Simulation summary

SrHOCl (space group P63mc, #186), +1.5% biaxial strain parallel to (11-20) by DFT-PBEsol -> V/N 18 A^3/atom
zinc-blende AlAs (space group F-43m), -2% biaxial strain in the (001) plane by AM05 -> V/N 23 A^3/atom [measured: unstrained AlAs (F-43m): volume 22.67 Å³/atom (diffraction)]
silver indium selenide (space group P42/m, #84) by DFT-HSE06 -> V/N 38 A^3/atom [measured: AgInSe2 (I-42d): volume 27.00 Å³/atom (diffraction)]
CaCuAl4Ge2 (space group R-3m, #166) by DFT-PBEsol -> V/N 19 A^3/atom
NbW2S4Se2 (space group P-3m1) by GFN1-xTB (tight binding) -> V/N 17 A^3/atom
8H-SiC (space group P63mc) by DFT-HSE06 -> V/N 10 A^3/atom [measured: volume 10.34 Å³/atom (8-layer polytype, diffraction)]
W4S2Te3Se3 (space group Pm, #6) by r²SCAN+rVV10 -> V/N 22 A^3/atom
CuSiNS (space group R3m, #160) by PET-MAD-S 1.6 (machine-learned potential) -> V/N 19 A^3/atom
Hg2SnGeP4 (space group I-4, #82) by HSE03 -> V/N 24 A^3/atom
Cu2CdSnS2Se2 (space group C2, #5) by DFT-r2SCAN -> V/N 23 A^3/atom
Pb3CdS4 (space group Pmn21, #31) by DFT-HSE06 -> V/N 26 A^3/atom
Zn3P2O8 (space group P-1, #2) by DFT-r2SCAN -> V/N 11 A^3/atom [measured: Zn3P2O8 (C2/c): volume 12.80 Å³/atom (diffraction)]